{"compound": "ScAuGe", "space_group": "P6_3mc, no. 186", "system": "(11-20) surface plane, 8.7-Å-thick slab", "method": "GGA-PBEsol", "remark": "doubtful: the gap is so narrow that the bands may be crossed or inverted", "computed minimum direct band gap [eV]": 0.189}
{"compound": "NaKCl2", "space_group": "Cmcm, no. 63", "method": "r²SCAN", "E_form [eV/atom]": -1.98}
{"compound": "MoFePt2Sn2", "space_group": "R3m, no. 160", "method": "GGA-PBE", "length of lattice vector a [angstrom]": 4.364, "unit-cell parameter c [angstrom]": 21.72}
{"compound": "trigonal Te", "space_group": "P3_121, no. 152", "method": "LDA", "volume [Å³ per atom]": 32.1, "experiment": "volume = 34.00 Å³/atom (diffraction)"}
{"compound": "Cd2ZnHgSSe3", "space_group": "Pm, no. 6", "method": "MACE-MPA-0 (machine-learned potential)", "volume [Å³ per atom]": 27.6}
{"compound": "CdHgS2", "space_group": "P3m1, no. 156", "method": "GGA-PBEsol", "length of lattice vector a [angstrom]": 4.150, "unit-cell parameter c [angstrom]": 6.750, "crystallographic density Dx [g/cc]": 6.220, "mean NN distance [angstrom]": 2.534, "shortest interatomic contact [angstrom]": 2.528}
{"compound": "W2SSe3", "space_group": "P3m1, no. 156", "system": "Se-site Sb (site 2 of 3), on 1 of 12 sublattice sites", "method": "PBE+D3(BJ)", "length of lattice vector a [angstrom]": 3.262, "unit-cell parameter c [angstrom]": 12.62, "⟨dNN⟩ (dopant site, 3-fold coordination) [angstrom]": 2.757, "atomic volume change ΔΩ/Ω0 [%]": 0.846}
{"compound": "galena (PbS)", "system": "(1 1 0) surface plane, 8.3-Å-thick slab", "method": "GGA-PBE", "ionization potential (IP) [eV]": 4.55, "experiment": "PbS (Fm-3m): ionisation energy = 5 eV (photoemission threshold)"}
{"compound": "ZnSiO3", "space_group": "C2/m, no. 12", "system": "(1 0 0) surface plane, 17.8-Å-thick slab", "method": "GGA-PBE", "ionization potential (IP) [eV]": 6.28}
{"compound": "BaSi", "space_group": "Cmcm", "system": "(001) surface, 6.1 Å film", "method": "GGA-PBEsol", "mean NN distance [angstrom]": 2.860, "z_max − z_min of the slab's atomic positions [angstrom]": 4.597, "shortest interatomic contact [angstrom]": 2.366}
{"compound": "PbCdTe2", "space_group": "R-3m", "method": "MACE-MPA-0 (machine-learned potential)", "bulk modulus [GPa]": 42}
{"compound": "Sr", "system": "(311) film, about 8 Å thick, with Cs for the outermost Sr", "method": "GGA-PBE", "electronic density of states near the Fermi level (within about 0.2 eV) [states/eV per atom]": 1.346}